HSE gives HfMo3O8 (space group P3m1) a calculated bandgap energy of 1.92 eV.

HSE gives AgZnAuSiTe4 (space group I-4) a calculated bandgap energy of 1.13 eV.

HSE gives TiRuSi2Se6 (space group R3) a calculated bandgap energy of 1.37 eV.

When BiSI (Pnma) is measured, the band gap is 1.59 eV. HSE predicts that demicheleite-(I) (BiSI) has a calculated bandgap energy of 2.56 eV.

r2SCAN0 predicts that Ba2Hg(BO3)2 (space group C2/m) has a calculated bandgap energy of 5.19 eV.

HSE predicts that CsCu3O2 (space group P-3m1) has a calculated bandgap energy of 2.79 eV.

HSE predicts that Tl2HgS2 (space group P-1) has a calculated bandgap energy of 0.95 eV.

HSEsol gives CsGaTe2 (space group C2/c) a calculated bandgap energy of 2.17 eV.

r2SCANh gives Lu2GeO5 (space group Pnnm) a calculated bandgap energy of 5.00 eV.

HSE06+D3 predicts that CuBeAuSiTe4 (space group I-4) has a calculated bandgap energy of 1.34 eV.

HSE predicts that CuSbTe2 (space group R-3m) has a calculated bandgap energy of 0.68 eV.

DD-r2SCANH with spin-orbit coupling gives NaInSeS (space group R3m) a calculated bandgap energy of 2.47 eV.

r²SCAN predicts that Ag3SbTe4 (space group I-42m) has a calculated bandgap energy of 0.00 eV.

HSE gives AgZn2GaSe4 (space group I-42m) a calculated bandgap energy of 1.84 eV.

DD-r2SCANH with spin-orbit coupling predicts that YHfOF5 (space group Pmc21) has a calculated bandgap energy of 8.46 eV.

r2SCAN+rVV10 gives Be5P4F10 (space group P-4m2) a calculated bandgap energy of 4.60 eV.

r2SCAN+D4 gives Zr2AsTe2 (space group R-3m) a calculated bandgap energy of 0.00 eV.

HSE gives ZnBeS2 (space group R3m) a calculated bandgap energy of 3.86 eV.

r²SCAN predicts that TiSe (space group P63/mmc) has a calculated bandgap energy of 0.00 eV.

HSE predicts that Hf6CCl12 (space group R-3) has a calculated bandgap energy of 1.09 eV.

When SiP (Cmc21) is measured, the band gap is 1.71 eV. r2SCAN+rVV10 predicts that SiP (space group P63/mmc) has a calculated bandgap energy of 0.52 eV.

r²SCAN gives TlAlSiO4 (space group P63) a calculated bandgap energy of 4.79 eV.

r2SCAN+rVV10 predicts that CuMg2Se6 (space group P-3) has a calculated bandgap energy of 0.00 eV.

r2SCANh gives GeRe2O6 (space group P-31m) a calculated bandgap energy of 1.13 eV.

r2SCAN+rVV10 gives CuCdPtO4 (space group P2/m) a calculated bandgap energy of 0.42 eV.

HSE gives IrPTe (space group P213) a calculated bandgap energy of 1.53 eV.

HSE predicts that AgBe2AlTe4 (space group I-42m) has a calculated bandgap energy of 2.42 eV.

r²SCAN predicts that Ni6Fe3S8 (space group R-3m) has a calculated bandgap energy of 0.00 eV.

HSE gives MgZn2As2 (space group I41/acd) a calculated bandgap energy of 1.36 eV.

vdW-DF3-opt2 predicts that PdRe2O8 (space group Aea2) has a calculated bandgap energy of 1.38 eV.

HSE gives NaPrCd2S4 (space group P-3m1) (remark: 4f levels left out) a calculated bandgap energy of 2.71 eV.

HSE gives FeRuP8 (space group C2) a calculated bandgap energy of 1.82 eV.